Formula & Space group & Case & experiment & Theory & Remark & Result \\
\hline
α-Al2O3 & R-3c & (0001) surface, 6.5 Å film & Al2O3 (phase not stated): electron affinity = 1.35 eV & r²SCAN+D4 & - & conduction band minimum below the vacuum level 1.49 eV \\
orthorhombic PtSn$_{4}$ & Ccce, No. 68 & (001) surface plane, 6.4 Å thick film & - & GGA-PBE & - & density of states within about 0.2 eV of the Fermi energy 0.480 states/eV per atom \\
triclinic Al$_{3}$InO$_{8}$Zn$_{2}$ & P1, No. 1 & - & - & HSE06@PBE & - & calculated largest spacing between adjacent energy levels near the Fermi level 4.133 eV; calculated HOMO-LUMO energy gap ΔE$_{HL}$ 4.133 eV \\
MnSb (manganese antimonide) & - & (11$\bar{2}$0)-oriented slab, roughly 8 Å in thickness, outermost Mn sites occupied by Ti & - & GGA-PBEsol & - & vacuum work function 4.15 eV \\
monoclinic Si$_{8}$Ti$_{3}$Zr & Cm, No. 8 & neutral Si-on-Ti antisite (SiTi) (site 1 of 2), simulation box of 24 atoms & - & GGA-PBE & - & density of states within about 0.4 eV of the Fermi energy 0.307 states/eV per atom \\
C14 Laves phase Be$_{2}$Cr & - & (10$\bar{1}$0) surface plane, 3.6 Å thick film & - & GGA-PBE & doubtful & mean distance to the closest neighbouring atom 2.056 Å; film thickness measured between the outermost atomic centers 2.358 Å; minimum interatomic distance 2.020 Å \\
ThCr2Si2-type As$_{2}$LaPd$_{2}$ & - & (100) surface plane, 8.7 Å thick film & - & MACE-MPA-0 (machine-learned potential) & - & E$_{surf}$ 0.95 J/m2 \\
rhombohedral MgO$_{2}$Zn & R$\bar{3}$m, No. 166 & (10$\bar{1}$0) surface plane, 5.3 Å thick film & - & GGA-PBEsol & - & conduction band minimum below the vacuum level 3.88 eV \\
trigonal CoNiPd & P3m1, No. 156 & - & - & r²SCAN & doubtful: it includes the strain energy of another functional's geometry & E$_{f}$ 0.08 eV per atom \\
cubic BaPtSi & P2$_{1}$3, No. 198 & (001) surface plane, 9.9 Å thick film & - & GGA-PBE & doubtful: it includes the strain energy of another functional's geometry & E$_{surf}$ 0.98 J/m2 \\
trigonal SSeW & P$\bar{3}$m1, No. 164 & +1.5% biaxial strain in the (0001) plane, indexed on the ordered cell & SSeW (P3m1): optical gap = 1.89 eV (film, 1 layer, 4 K, reflectance contrast and photoluminescence) & GFN1-xTB (tight binding) & - & calculated largest spacing between adjacent energy levels near the Fermi level 1.460 eV; calculated HOMO-LUMO energy gap ΔE$_{HL}$ 1.460 eV \\
Cr & Im-3m & (111) surface, 6.5 Å film & Cr (bcc, Im-3m): mean surface energy = 2.2 J/m² & AM05 & doubtful: it includes the strain energy of another functional's geometry & E$_{surf}$ 4.13 J/m2 \\
wurtzite zinc sulfide & - & (10$\bar{1}$0) surface plane, 13.3 Å thick film & ZnS (phase not stated): ionisation energy = 7.6 eV & r²SCAN & - & ionisation energy 6.29 eV \\
trigonal CN$_{5}$Zr$_{6}$ & P$\bar{3}$m1, No. 164 & neutral N vacancy (VN) (site 1 of 3), simulation box of 36 atoms & - & GGA-PBEsol & - & density of states within about 0.4 eV of the Fermi energy 0.290 states/eV per atom \\
orthorhombic MoSi$_{4}$W & Cmmm, No. 65 & (010) surface plane, 7.8 Å thick film & - & GGA-PBE & - & vacuum work function 4.42 eV \\
rhombohedral CrCsS$_{2}$ & R$\bar{3}$m, No. 166 & P substitutional on S (PS), substituted fraction x = 1/14 & - & r²SCAN & - & net spin magnetization integrated over the cell 20 μB; maximum local spin moment 2.882 μB \\
tetragonal Al$_{4}$W & I4/m, No. 87 & (110) surface plane, 13.9 Å thick film & - & BLYP & doubtful: it includes the strain energy of another functional's geometry & E$_{surf}$ 1.06 J/m2 \\
HgCdSeTe & R3m & (11-20) surface, 9.1 Å film & - & GGA-PBE & - & mean distance to the closest neighbouring atom 2.694 Å; film thickness measured between the outermost atomic centers 7.666 Å; minimum interatomic distance 2.632 Å \\
4H diamond (carbon) & - & (0001) surface plane, H-capped slab of thickness 16.5 Å & bulk C (diamond, Fd-3m): band gap = 5.3 eV (298 K) & HSEsol & - & calculated band gap 3.12 eV \\
rhombohedral C$_{2}$SiSn & R3m, No. 160 & - & - & PW91 & - & calculated band gap 0.96 eV \\
orthorhombic CoNi$_{3}$Si$_{8}$ & Pmmm, No. 47 & neutral Ni self-interstitial (Ni$_{i}$), 24-atom supercell, referenced to the pure elements & - & SevenNet-l3i5 (machine-learned potential) & - & ΔE$_{f}$ 0.17 eV \\
Th2Al & I4/mcm & (101) surface, 6.7 Å film & - & r²SCAN & - & density of states within about 0.2 eV of the Fermi energy 1.308 states/eV per atom \\
orthorhombic F$_{4}$MgZn & Cmmm, No. 65 & - & - & HSE & - & calculated largest spacing between adjacent energy levels near the Fermi level 7.256 eV; calculated HOMO-LUMO energy gap ΔE$_{HL}$ 7.256 eV \\
cubic Al$_{3}$As$_{4}$B & P$\bar{4}$3m, No. 215 & - & - & PET-OMat-S (machine-learned potential) & - & Hill shear modulus 49.05 GPa; polycrystalline Young's modulus (Hill) 121.1 GPa; energy relative to the composition-weighted average of BAs and AlAs in their F$\bar{4}$3m forms 120.8 meV/atom; polycrystalline Poisson's ratio ν (Hill average) 0.235; empirical Vickers hardness estimate 7.407 GPa; longitudinal wave velocity of the polycrystalline aggregate 6.041 km s⁻¹ \\